DFT results

| Formula | Space group | System | Method | Aqueous decomposition free energy ΔG<sub>pbx</sub> at 1.23 V and pH 7 [eV per atom] | Proportion of atoms other than O and H forming aqueous or gaseous species at 1.23 V and pH 7 [%] | V(O-containing solid products)/V(parent) at pH 7, E = 1.23 V |
|---|---|---|---|---|---|---|
| Ba<sub>2</sub>LaNiO<sub>5</sub> | Ima2, #46 | pH: 7 | a Pourbaix diagram (r2SCAN+U, with tabulated energies of ions and oxides) | 0.61 | 100 | 0.0 |
| γ-MnO(OH) | - | pH: 7 | a Pourbaix diagram (r2SCAN+rVV10, with tabulated energies of ions and oxides) | 0.03 | 0.0 | 0.8 |
| FeScIrO<sub>6</sub> | P3, #143 | pH: 7 | a Pourbaix diagram (r2SCAN+U, with tabulated energies of ions and oxides) | 0.09 | 0.0 | 0.9 |
| FeSi-type CoSi | - | pH: 7 | a Pourbaix diagram (r2SCAN, with tabulated energies of ions and oxides) | 5.41 | 50 | 1.4 |